Calculations on KTaO3 in Pm-3m with r2SCAN yield a bulk modulus of 209 GPa. Experimentally, KTaO3 (Pm-3m) has a bulk modulus of 230 GPa.
With HSE06, we obtain for wurtzite-derived ZnSiN₂ a lattice thermal conductivity along a at 300 K by the Boltzmann equation in HSE06 of 51.24 W/(m K), a lattice thermal conductivity along b at 300 K by the Boltzmann equation in HSE06 of 52.09 W/(m K), a lattice thermal conductivity along c at 300 K by the Boltzmann equation in HSE06 of 61.07 W/(m K), a free path beyond which half of the heat is carried at 300 K by the Boltzmann equation in HSE06 of 693.7 nm, a mean lattice thermal conductivity with one isotope of each element at 300 K by the Boltzmann equation in HSE06 of 56.67 W/(m K) and a share of the heat-carrying phonons' scattering that is by four-phonon collisions at 300 K by the Boltzmann equation in HSE06 of 3.4 %.
Calculations on In₅AgTe₈ in No. 111 with r2SCAN yield an energy of formation of -0.4 eV per atom. Experimentally, it has a formation enthalpy of -507.1 kJ/mol, or -0.3754 eV/atom (powder, 298 K, solid-state EMF at 420-489 K).
Calculations on CuC₂NH₅I in No. 2 with BSE on r²SCAN yield a linear dichroism of the N K edge of 6.84 Mb and a depth of the N K edge's first peak under the conduction band by the Bethe-Salpeter equation of 1.6 eV.
With HSE06, we obtain for CdCaGe₂As₄ in No. 82 a computed band gap of 0.4 eV.
With r2SCAN, we obtain for Al₅Cu₅Pr₂ in No. 47 a ratio of the second-greatest to the greatest of the three principal plasma energies of 0.85, a share of sunlight that a flat surface absorbs of 44 %, a transmittance of daylight through a film 10 nm thick of 25.3 %, a plasmonic quality −ε1/ε2 at 555 nm of 0.00, a reflectance at 555 nm of 49 % and a contrast of the reflectance between polarisations at 555 nm of 5 points.
Calculations on La₅KTe₈ in No. 82 with HSE06 yield a lattice thermal conductivity in its best direction at 300 K by the Boltzmann equation in HSE06 of 1.15 W/(m K).
Calculations on SnGaCuSe₄ (100) in No. 82 with r2SCAN yield an ionization potential of 5.6 eV.
Calculations on V₂Ga₄O₉ in No. 12 with r2SCAN yield a largest atomic moment of 1.50 μB, a magnetisation of 0.00 T and a lead of parallel spins over the best other order of -15 meV per magnetic atom.
With G₀W₀@r²SCAN, before the exciton, we obtain for CuAu-I ordered GaInAs₂ in No. 115 a computed band gap by G0W0, before the exciton of 0.65 eV.
Calculations on Ba₃As₂O₈ in No. 166 with r2SCAN yield a volume of 16 Å³ per atom. In experiments on it, the volume is 15.63 Å³/atom (diffraction).
Calculations on VCrBa₂O₆ in No. 194 with r²SCAN+U yield a net moment of 0.0 μB per atom.